{"compound": "trigonal Ga3Al3P2As4", "space_group": "P3m1", "method": "PBE", "theoretical smallest direct gap [eV]": 1.110}
{"compound": "rhombohedral Nb3V3As2", "space_group": "R32", "system": "under uniaxial strain of +0.8% in the [11-20] direction", "method": "r2SCAN", "remark": "doubtful", "density of states within about 0.2 eV of the Fermi level [states/eV per atom]": 0.496}
{"compound": "monoclinic ZrO2", "space_group": "P21/c", "system": "(001) in-plane biaxial strain of +1.5%", "method": "PBE", "remark": "doubtful", "electron effective mass [electron masses]": 1.66}
{"compound": "cristobalite-type BAsO4", "space_group": "I-4", "system": "+3% biaxial (001) strain at constant perpendicular cell length", "method": "HSE06@PBE", "theoretical band gap [eV]": 6.24}
{"compound": "In2AsN", "space_group": "P-4m2", "system": "-1% biaxial strain in the (001) plane", "method": "r2SCAN", "strain normal to the (001) plane [%]": 1.333}
{"compound": "rhombohedral Al4Zr2C5", "space_group": "R-3m", "system": "(0001) in-plane biaxial strain of +0.75%", "method": "TPSS", "density of states within about 0.4 eV of the Fermi level [states/eV per atom]": 0.170}
{"compound": "trigonal RbAu3Se2", "space_group": "P-3m1", "system": "(0001) in-plane biaxial strain of +3.6%", "method": "PBEsol", "remark": "without LO-TO splitting", "highest zone-center phonon [cm⁻¹]": 243}
{"compound": "α-AlF3", "space_group": "R-3c", "system": "under +1.5% shear between [1-100] and [11-20]", "method": "PBEsol", "lowest optical phonon at the zone centre (negative if imaginary) [cm⁻¹]": 95.37, "mean electronic relative permittivity": 1.980, "long-wavelength refractive index (mean over directions)": 1.407, "measured": "unstrained AlF3 (R-3c): refractive index = 1.376"}
{"compound": "monoclinic Ge3Si2C3", "space_group": "Pm", "system": "+2.4% biaxial (100) strain at constant perpendicular cell length", "method": "PBEsol", "remark": "doubtful", "energy relative to the unstrained cell [meV/atom]": 13.88}
{"compound": "GaS", "system": "sheet", "method": "PBE", "lowest optical phonon at the zone centre (negative if imaginary) [cm⁻¹]": 68.29}
{"compound": "orthorhombic W2S3Te", "space_group": "Pmc21", "system": "under uniaxial strain of -2.4% in the [100] direction", "method": "r2SCAN+rVV10", "hole mass (harmonic mean over directions) [m_e]": 0.885}
{"compound": "α-Ti", "space_group": "P63/mmc", "system": "+1% uniaxial strain along [1-100]", "method": "GFN1-xTB (tight binding)", "remark": "without LO-TO splitting", "highest zone-center phonon [cm⁻¹]": 306}
{"compound": "orthorhombic Co4Ni3Cu", "space_group": "Pmmm", "system": "under uniaxial strain of -3% in the [010] direction", "method": "LDA", "lattice constant a [Å]": 3.438, "lattice constant b [Å]": 3.407, "lattice constant c [Å]": 6.880, "density [g/cm³]": 9.794, "mean distance to the nearest neighbour [Å]": 2.408, "shortest distance from Co to its first shell of neighbours [Å]": 2.399}
{"compound": "orthorhombic SrPbTi2O6", "space_group": "Pmm2", "method": "MACE-MPA-0 (machine-learned potential)", "volume [Å³ per atom]": 12.9}
{"compound": "full-Heusler MnCo2Si", "method": "PBE", "volume [Å³ per atom]": 11.2, "measured": "volume = 11.09 Å³/atom (diffraction)"}
{"compound": "rhombohedral ScCdInO4", "space_group": "R3m", "system": "at 5 GPa", "method": "PBEsol", "change in volume [%]": -3.129}
{"compound": "tetragonal HfV2N3", "space_group": "I4/mmm", "method": "WC", "density of states within about 0.2 eV of the Fermi level [states/eV per atom]": 0.600}
{"compound": "MgZn2S3", "space_group": "Cc", "system": "+1.8% shear strain between [001] and [010]", "method": "PBEsol", "electron effective mass [electron masses]": 0.19}
{"compound": "TiMoS4", "system": "sheet", "method": "LDA", "density of states within about 0.2 eV of the Fermi level [states/eV per atom]": 0.548}
{"compound": "Li2HSeCl", "space_group": "Imma", "method": "PBE", "hole mass (harmonic mean over directions) [m_e]": 1.129, "shear modulus (Hill average) [GPa]": 4.88, "Young's modulus (Hill average) [GPa]": 12.98, "highest zone-centre vibration of the computed cell [cm⁻¹]": 2351, "Poisson's ratio (Hill average)": 0.330, "longitudinal speed of sound in a polycrystal [km/s]": 3.057}
{"compound": "YCl3", "system": "sheet", "method": "PBE", "electron effective mass [electron masses]": 2.77}
{"compound": "MnRhNiSn", "space_group": "F-43m", "method": "RPBE", "magnetic moment [μB per atom]": 1.12, "measured": "MnRhNiSn (L2_1 Heusler, Fm-3m): saturation moment per atom = 1.01 μB"}
{"compound": "monoclinic MoWTe4", "space_group": "C2/m", "system": "uniaxial [010] strain of +3.6%, laterally clamped", "method": "rev-vdW-DF2", "uniaxial stress, positive in tension [GPa]": 3.992}
{"compound": "loellingite FeAs2", "method": "HSE06", "theoretical smallest direct gap [eV]": 1.416}
{"compound": "rhombohedral CdZnTe2", "space_group": "R3m", "system": "-2.25% biaxial (0001) strain at constant perpendicular cell length", "method": "AM05", "energy relative to the unstrained cell [meV/atom]": 12.59, "mean in-plane stress, positive in tension [GPa]": -2.468}
{"compound": "trigonal NiAl2", "space_group": "P-3m1", "system": "under uniaxial strain of -0.8% in the [0001] direction", "method": "PBEsol", "mean transverse strain [%]": 0.182}
{"compound": "wurtzite ZnSe", "system": "(0001) in-plane biaxial strain of +1%", "method": "PBEsol", "strain normal to the (0001) plane [%]": -0.595}
{"compound": "tetragonal ScAlSb2", "space_group": "P4/mmm", "method": "PBEsol", "elastic Debye temperature [K]": 243.7}
{"compound": "cubic Mn2SiO4", "space_group": "Fd-3m", "system": "fixed Co2SiO4 cell", "method": "PBEsol", "magnetic moment [μB per atom]": 1.30}
{"compound": "cubic Ba8EuB6N12", "space_group": "Pm-3m", "method": "PBE+U", "volume [Å³ per atom]": 19.0}
{"compound": "2H-WSe2", "space_group": "P63/mmc", "system": "-3.6% uniaxial strain along [0001]", "method": "GFN1-xTB (tight binding)", "energy relative to the unstrained cell [meV/atom]": 7.323, "uniaxial stress, positive in tension [GPa]": -3.876}
{"compound": "monoclinic Sn2Si3C4Ge", "space_group": "Cm", "system": "(001) in-plane biaxial strain of +3%", "method": "r2SCAN", "volume [Å³ per atom]": 15.2}